DFT-LDA predicts that V3Ta3B8 (Cm) (remark: doubtful: it includes the strain energy of another functional's geometry) has a heat of formation of -0.82 eV/atom. SevenNet-l3i5 (machine-learned potential) predicts that ZrTiO4 (Pmn21) has a heat of formation of -3.12 eV/atom. Measurements on ZrTiO4 (orthorhombic alpha-PbO2 type, disordered, Pbcn) find a formation enthalpy of -2015 kJ/mol (powder, 298 K, oxide-melt solution calorimetry with tabulated oxide enthalpies). DFT (PBEsol) predicts that Nb2CaBaO6 (Imm2) has a heat of formation of -2.92 eV/atom. PBE+D3 predicts that SnZnO2 (P4/nmm) (remark: doubtful: it includes the strain energy of another functional's geometry) has a heat of formation of -1.21 eV/atom.